Calculated properties

According to HISS+SOC, stannite-type Cu₂SiTe₄Zn (biaxial ε_∥ = +1.2%, (100) plane) has an average volume per atom of 26.9 A^3/atom.
At the r2SCAN level, hexagonal FeGe (P6/mmm) (-2.4% uniaxial strain along [1-100]) shows an average volume per atom of 14.6 A^3/atom. Measurements on unstrained FeGe (P213) find a volume of 12.89 Å³/atom (diffraction).
At the PBEsol level, BaCa₂S₃ (Immm) shows an average volume per atom of 25.6 A^3/atom.
According to MACE-MPA-0+D3(BJ) (machine-learned potential), Pt₂Si₂TiZr (P4̄m2) has an average volume per atom of 17.6 A^3/atom.
At the PET-OMat-S+D3(BJ) (machine-learned potential) level, Na2ThP2 (P-3m1) shows a formation energy of -0.87 eV atom⁻¹.
According to rSCAN, GaGePt (F4̄3m) (same cell size and shape as CoGaGe) has an electronic DOS in a window of about ±0.2 eV centered on the Fermi energy of 0.284 states/eV per atom and an average Fermi velocity of 10.45 10⁵ m/s.
According to HSE06, Ag₃SrZn₂ (P6/mmm) (same cell size and shape as SrMg₂Ag₃) has a computed energy band gap of 0.00 eV.
At the r2SCAN level, Cd₃Hg₃Se₂Te₄ (Cm) (-1.2% [010] uniaxial strain) shows a strain energy E_s of 0.603 meV per atom and a uniaxial stress (tension positive) of -0.486 GPa.
According to SevenNet-0 (machine-learned potential), CsH₄K₃S₄ (R3m) has a c44 of 6.11 GPa, a highest zone-center phonon frequency of the computed cell of 2632 cm⁻¹, an enthalpy of mixing ΔH_mix from the R3m end members KHS and CsHS of 18.77 meV per atom, an isotropic Poisson ratio (VRH) of 0.333, a polycrystalline longitudinal elastic wave velocity v_l of 2.664 km/s and a speed of sound (shear waves, polycrystal) of 1.334 km/s.
At the LDA+SOC level, ReSe₂Te₂W (P3m1) shows an electronic DOS in a window of about ±0.2 eV centered on the Fermi energy of 0.559 states/eV per atom and a maximum site-projected spin moment of 0.001 μ_B.
According to LDA, AlBHfTi₂ (P4/mmm) (same cell size and shape as HfTi₂InB) has a computed energy band gap of 0.00 eV.
According to PBEsol, Ag₂CuRbSeTe (Cm) has a highest zone-center phonon frequency of the computed cell of 298.1 cm⁻¹, an enthalpy of mixing ΔH_mix from the P3m1 end members RbCu₃TeSe and RbAg₃TeSe of -4.646 meV per atom, a hole eff. mass (directional harmonic avg.) of 0.481 m0, a Hill-averaged shear modulus G_H of 8.73 GPa, a modulus of elasticity (Hill average) of 21.88 GPa and an isotropic Poisson ratio (VRH) of 0.254.